Calculated properties

We ran MACE-MPA-0 (machine-learned potential) on MgLaRbO3 [Imm2, #44] (at 2 GPa) and found that its V/N is 16 A^3/atom.
When Bi2MnSr [I-4m2, #119] (+1.5% uniaxial strain along [110]) is calculated with MACE-MPA-0 (machine-learned potential), the V/N is 31 A^3/atom. When unstrained Bi2MnSr (I4/mmm) is measured, the volume is 30.32 Å³/atom (diffraction).
We ran PBEsol on ordered Cd0.5Zn0.5O [P-4m2, #115] (-1% biaxial strain in the (100) plane) and found that its V/N is 14 A^3/atom.
We ran PBE+D3(BJ) on ReSSe [R3m, #160] and found that its V/N is 18 A^3/atom.
We ran GFN1-xTB (tight binding) on Ni7IrSi8 [Cm, #8] (at 4 GPa) (remark: doubtful: it relaxed to a cell whose proportions differ from the given one's by over 8%) and found that its V/N is 14 A^3/atom.
When Al3AsP2 [P3m1, #156] is calculated with PBEsol+D3(BJ), the V/N is 21 A^3/atom.
We ran PBEsol on Ta3SbN4O4 [Cm] and found that its V/N is 14 A^3/atom.
When Al6VY [Cmcm, #63] (Amm2 order with 100% unlike pairs) is calculated with PBEsol, the V/N is 17 A^3/atom.